Simulation summary

PET-OMat-S (machine-learned potential) run on AlGaN5Sc3 [R3m] finished: energy of formation = -1.3 eV/atom
r2SCAN+rVV10 run on Au2Y [I4/mmm] finished: energy of formation = -0.9 eV/atom; vs lab value: formation enthalpy = -253.8 kJ/mol (high-temperature direct synthesis calorimetry)
DFT (PBEsol) run on In3GaSe6 [R3] finished: energy of formation = -0.5 eV/atom
GAM run on Sc2SrTe4 [P2/m] finished: energy of formation = -0.9 eV/atom
rev-vdW-DF2 run on S6Se2Sn3Ti [C2/m] finished: energy of formation = -0.6 eV/atom
DFT (r2SCAN) run on In2Ga2As3Sb [Amm2] finished: energy of formation = -0.3 eV/atom
DFT-LDA run on ScTi [P-6m2], 3/3 superlattice (remark: doubtful) finished: energy of formation = 0.1 eV/atom
DFT (r2SCAN) run on Mg5S2SeTe2 [R3m] finished: energy of formation = -1.3 eV/atom
DFT (r2SCAN) run on AlGeNb2Si [Imm2] finished: energy of formation = -0.3 eV/atom
hybrid DFT (HSE06) run on GeInLa2 [Fm-3m] (remark: doubtful: it includes the strain energy of another functional's geometry) finished: energy of formation = -0.6 eV/atom
r2SCAN+rVV10 run on HfSiTi [I4/mmm] (remark: doubtful: it includes the strain energy of another functional's geometry) finished: energy of formation = -0.8 eV/atom
DFT-LDA run on Hf2PtSe6 [P-3m1] (remark: doubtful: it includes the strain energy of another functional's geometry) finished: energy of formation = -1.0 eV/atom